| compound | space group | case | functional | remark | result | lab value |
|---|---|---|---|---|---|---|
| 1T-CrTe2 | P-3m1, trigonal | - | rVV10 | - | average volume per atom 26.8 Å³/atom | - |
| rock-salt EuSe | Fm-3m, cubic | - | optB86b-vdW | - | elastic stiffness constant C33 134 GPa; elastic stiffness constant C44 22.5 GPa; elastic stiffness constant C66 22.5 GPa | C44 22.8 GPa (cubic, 77 K) |
| monoclinic Na2ZnGe2S6 | Cc, monoclinic | single point on the r2SCAN geometry | LC-ωPBE | - | theoretical smallest direct band-gap energy Eg,dir 8.58 eV | band gap 3.25 eV |
| orthorhombic PdGe | - | - | DFT-PBE | - | lattice constant a 5.859 Å; lattice parameter b 3.569 Å; length of lattice vector c 6.347 Å | a = 5.782, b = 3.481, c = 6.259 Å (diffraction, on the paper's own axes) |
| Zr3Al | Pm-3m | - | DFT-r2SCAN | - | spin moment at the Zr site 0.00 μB | - |
| Ni2TaAl | Fm-3m | - | DFT-HSE06 | - | ΔEf -0.48 eV/atom | - |
| orthorhombic LaFeO3 | - | - | PBE0 | - | average volume per atom 12.1 Å³/atom | volume 12.14 Å³/atom (275 K, diffraction) |
| Tl6SI4 | P4/mnc | on the r2SCAN+rVV10 structure | G0W0 from r²SCAN, plus r²SCAN's shift by spin-orbit coupling | - | theoretical band gap 2.36 eV | band gap 2.04 eV (direct) |
| gamma-Sn3N4 | - | - | r²SCAN+D4 | - | lattice constant a 9.013 Å | a = 9.037 Å (powder, neutron diffraction) |
| Ba2YCu3O7 | Pmmm | - | PBEsol, harmonic, on the crystal relaxed again in that | without LO-TO splitting | highest phonon wavenumber at q = 0 (without LO–TO splitting) 580 cm-1 | - |
| rhombohedral CrF3 | R-3c, rhombohedral | - | revPBE | - | average volume per atom 13.3 Å³/atom | - |
| orthorhombic Mn2SiO4 | Pnma, orthorhombic | - | SCAN | - | elastic stiffness constant C33 258 GPa; elastic stiffness constant C44 48.7 GPa; elastic stiffness constant C66 39.9 GPa | - |
| D022 TiAl3 | I4/mmm | - | DFT-r2SCAN | - | ΔEf -0.43 eV/atom | formation enthalpy -34 kcal/mol |
| fluorite CdF2 | Fm-3m, cubic | - | PBE0 | of the electrons alone, at long wavelengths | refraction index 1.58; double refraction 0.000 | refractive index 1.5726 (at 632.8 nm) |
| α-Zn3P2 | - | - | DFT-PBE | - | lattice constant a 8.127 Å; length of lattice vector c 11.441 Å | a = 8.1, c = 11.45 Å (tetragonal) |
| wurtzite GaN | - | - | SCAN | - | lattice constant a 3.184 Å; length of lattice vector c 5.183 Å | a = 3.19 Å (300 K) |
| Ag8SnSe6 | Pmn21 | - | BEEF-vdW | - | average volume per atom 24.9 Å³/atom | volume 22.80 Å³/atom (diffraction) |
| Fe2P-type Pt2Ge | - | - | B3LYP | - | ΔEf -0.41 eV/atom | - |
| Pb2VO2(SeO3)2Cl | P21 | - | LAK | - | ΔEf -1.56 eV/atom | - |
| α-Ag3VO4 | - | - | r²SCAN0 | - | theoretical smallest direct band-gap energy Eg,dir 3.61 eV | - |
| wolframite-type FeWO4 | - | - | r²SCAN+U, corrected for spin-orbit coupling | - | theoretical band gap 1.79 eV | - |
| tetragonal EuPd2Si2 | I4/mmm, tetragonal | - | PBEsol, harmonic, on the crystal relaxed again in that | without LO-TO splitting | highest phonon wavenumber at q = 0 (without LO–TO splitting) 378 cm-1 | highest zone-centre phonon 339 cm⁻¹ (tetragonal ThCr2Si2-type, single crystal, 300 K, Raman scattering) |
| chalcopyrite MgSiP2 | - | - | MS2 | - | lattice constant a 5.701 Å; length of lattice vector c 10.187 Å | a = 5.718 Å (chalcopyrite, 298 K) |
| C40 VSi2 | P6422 | - | LAK | - | average volume per atom 12.6 Å³/atom | volume 12.82 Å³/atom (diffraction) |